Calculated properties

| Crystal | Symmetry | Theory | Volume per atom [Å³ per atom] | experimental value |
|---|---|---|---|---|
| InTa3Si6N12 | P-62m | r2SCAN+rVV10 | 12 | - |
| CuK₂P₂Sc | P4̄m2, tetragonal | r2SCAN+rVV10 | 23 | - |
| fluorite-type cobalt fluoride | - | r2SCAN+U | 10 | CoF2 (P42/mnm): volume 11.69 Å³/atom (diffraction) |
| KLaIn2Pb2 | I4/mmm | r2SCAN+rVV10 | 30 | - |
| ε-indium monoselenide | - | r2SCAN+rVV10 | 29 | - |
| GeK₂Mg | Cmcm, orthorhombic | r2SCANh | 35 | - |
| YMoN2 | Pnma | r²SCAN | 12 | - |
| LuO₃V perovskite | - | r²SCAN | 11 | - |